Computed values

Crystal; Symmetry; Method; Aggregate shear modulus [GPa]; Young's modulus (isotropic average) [GPa]; Effective isotropic Poisson ratio; Elastic tensor component C11 [GPa]; Elastic tensor component C12 [GPa]; Elastic tensor component C13 [GPa]; observed
body-centered orthorhombic BeH2; -; rev-vdW-DF2; 26.2; 58.7; 0.119; 48.9; 1.2; 2.0; -
CaTiSiO5; C2/c; BEEF-vdW; 71.0; 178; 0.253; 176; 71.2; 57.7; -
TbB4; P4/mbm; PBEsol; 150; 356; 0.185; 461; 83.8; 38.4; -
Al2Gd; Fd-3m; revPBE; 58.5; 138; 0.182; 156; 30.8; 30.8; C11 169.3 GPa (4 K, measured elastic constants), C12 34.92 GPa (4 K, measured elastic constants)
body-centered tetragonal NbO2; I41/a; r2SCAN0; 107; 282; 0.317; 474; 101; 183; shear modulus 97.7 GPa (tetragonal, 298 K, Hill average from single-crystal constants, ultrasonic pulse), Poisson's ratio 0.319 (tetragonal, 296 K, Hill average from single-crystal constants, ultrasonic pulse), C11 433 GPa (low-temperature phase (distorted rutile), at low temperature), C12 93 GPa (low-temperature phase (distorted rutile), at low temperature), C13 171 GPa (low-temperature phase (distorted rutile), at low temperature)
alpha-InCuSe2; -; BLYP; 20.9; 54.2; 0.293; 60.7; 35.1; 35.1; shear modulus 21.81 GPa (polycrystal, 295 K, from pulse-echo speeds of sound), Young's modulus 68.8 GPa (chalcopyrite, ultrasound), Poisson's ratio 0.35 (polycrystal, 295 K, from pulse-echo speeds of sound)
gamma-CuI; F-43m; HSE06; 14.4; 38.2; 0.326; 47.9; 31.0; 31.0; C11 45.1 GPa (sphalerite), C12 30.7 GPa (sphalerite)
wurtzite ZnS; P63mc; LDA; 36.7; 96.5; 0.313; 138; 65.5; 51.1; shear modulus 33.3 GPa (single crystal), Young's modulus 87.3 GPa (single crystal), Poisson's ratio 0.31 (single crystal), C11 122 GPa (single crystal, ultrasonic), C12 60 GPa (single crystal, ultrasonic), C13 46 GPa (single crystal, ultrasonic)
C15 Fe2Zr; -; vdW-DF-cx; 72.8; 191; 0.313; 246; 133; 133; shear modulus 73.9 GPa (polycrystal, sound velocities), Young's modulus 186 GPa (polycrystal, sound velocities), Poisson's ratio 0.26 (polycrystal, derived from the sound-velocity E and G of Okada et al.)
L12 AuCu3; -; HSE06; 42.7; 116; 0.357; 164; 121; 121; "C11 187 GPa (L1_2, single crystal, 298 K), C12 138.3 GPa (single crystal); AuCu3 (fcc, Fm-3m): Young's modulus 114.74 GPa (polycrystal)"
TlCl; Pm-3m; optB86b-vdW; 12.0; 31.6; 0.315; 47.1; 19.1; 19.1; shear modulus 9.24 GPa (CsCl type, 300 K, Hill average from single-crystal constants, ultrasonic pulse), Young's modulus 24 GPa, Poisson's ratio 0.33 (CsCl type, 300 K, Hill average from single-crystal constants, ultrasonic pulse), C11 40.3 GPa (cubic, single crystal, 298 K), C12 15.3 GPa (single crystal)
antifluorite Mg2Sn; Fm-3m; B3LYP; 33.6; 80.0; 0.190; 83.5; 22.7; 22.7; shear modulus 34.2 GPa (Voigt average from measured stiffnesses), C11 82.4 GPa (300 K), C12 20.8 GPa (300 K)
BiAgCs2Br6; Fm-3m; PBEsol; 9.49; 25.5; 0.341; 45.6; 17.2; 17.2; Young's modulus 22.6 GPa, C11 40.2 GPa (single crystal, 293 K, Brillouin light scattering), C12 17.63 GPa (single crystal, inelastic X-ray scattering)
gamma-Ge3N4; Fd-3m; PBEsol; 167; 405; 0.211; 378; 161; 161; shear modulus 141 GPa (γ, spinel, nanoindentation)
GdLiF4; I41/a; PBE0; 33.2; 87.6; 0.319; 115; 53.1; 61.0; -
orthorhombic perovskite ScNdO3; -; revPBE+D3; 83.5; 214; 0.281; 273; 107; 123; -